DFT results

- WSeO6 (P4mm): PET-OMAD-S (machine-learned potential) volume 13.0 Å³/atom
- wurtzite CdS (No. 186): Stillinger-Weber (force field) volume 24.8 Å³/atom; vs lab value: volume = 25.12 Å³/atom (diffraction)
- Cu1 Mg1 Mn4 O8 (No. 216): MS2 largest spin moment on one atom 1.996 μB
- B1 ScN, +1% uniaxial strain along [001]: PET-MAD-S 1.6 (machine-learned potential) lowest optical phonon at the zone centre (negative if imaginary) 333.0 cm⁻¹
- NaLiO8Cl2 (Amm2), -1.2% biaxial strain in the (100) plane: DFT (PBE) longest distance from Li to its first shell of neighbours 2.442 Å, strain normal to the (100) plane 0.484 %
- Hg2 O5 Pb1 Sn1 (No. 156): r2SCAN+D3(BJ) lattice constant a 3.335 Å, lattice constant c 14.62 Å, density 9.514 g/cm³, mean distance to the nearest neighbour 2.256 Å
- IrCo7 (Fmmm): vdW-DF-cx net moment 1.37 μB/atom
- B2 In1 N4 Y1 (No. 8): HSE06@PBE calculated band gap 1.86 eV
- HfNbNi2 (P4/mmm): PET-OMat-S (machine-learned potential) (remark: without LO-TO splitting) top optical phonon 197 cm-1
- Co2 Ge1 Si1 (No. 31), on the lattice of Pt2GeSi: DFT (PBEsol) mean distance to the nearest neighbour 2.432 Å, mean distance from the Co site to its 10 nearest neighbours 2.718 Å
- Al3 La2 O9 Y1 (No. 65), +2% biaxial strain in the (001) plane: DFT (PBE) lattice constant a 5.454 Å, lattice constant b 16.35 Å, lattice constant c 3.725 Å, density 5.916 g/cm³, mean distance to the nearest neighbour 2.051 Å, shortest distance from Al to its first shell of neighbours 1.863 Å
- Ruddlesden-Popper Sr2TiO4 (No. 139), +2% biaxial strain in the (110) plane: LAK energy relative to the unstrained cell 8.755 meV/atom, mean in-plane stress, positive in tension 5.191 GPa
- W2SSe3 (P3m1): r2SCAN+D3(BJ) volume 19.8 Å³/atom
- Al1 Bi2 Fe1 O6 (No. 146), +2.4% biaxial strain in the (11-20) plane: revTPSS (remark: doubtful) mean electron mass 4.69 m_e
- Al1 In1 O4 Zn1 (No. 160): DFT-LDA density 5.884 g/cm³, mean distance to the nearest neighbour 1.930 Å, lattice constant a 3.229 Å, lattice constant c 25.42 Å, mean distance from the Al site to its 5 nearest neighbours 1.867 Å
- Bi1 Fe2 La1 O6 (No. 146), -3% biaxial strain in the (11-20) plane: DFT (PBE) volume 12.1 Å³/atom
- Mo1 Se4 W1, two-dimensional crystal, +0.75% uniaxial strain in its plane, at right angles to a shortest lattice vector: Stillinger-Weber (force field) energy relative to the unstrained cell 0.623 meV/atom, uniaxial stress, positive in tension 0.851 N/m
- PtO (P42/mmc), on the lattice of PdO: DFT (PBEsol) (remark: doubtful: two programs disagree under PBEsol; without LO-TO splitting) top optical phonon 627 cm-1; vs lab value: unstrained PtO (P42/mmc): highest zone-centre phonon = 657 cm⁻¹ (B1g, highest of Raman-active modes only, Raman scattering)
- Cd2 Se2 Sn1 Te1 (No. 156), at 3 GPa: DFT (PBEsol) change in volume -4.322 %
- Al1 In3 P4 (No. 215): DFT (PBE) volume 24.9 Å³/atom
- O9 Sn1 Sr3 Ti2 (No. 123), -1.2% uniaxial strain along [100]: DFT (PBEsol) (remark: doubtful) hole mass (harmonic mean over directions) 1.151 m_e
- B1 In1 Sb2 (No. 156): PET-OMat-S (machine-learned potential) lowest optical phonon at the zone centre (negative if imaginary) 23.82 cm⁻¹
- Co2 Fe5 (No. 12): DFT (PBE) net moment 2.27 μB/atom
- B2 C1 Nb3 (No. 38): PET-OMAD-S (machine-learned potential) bulk modulus 225 GPa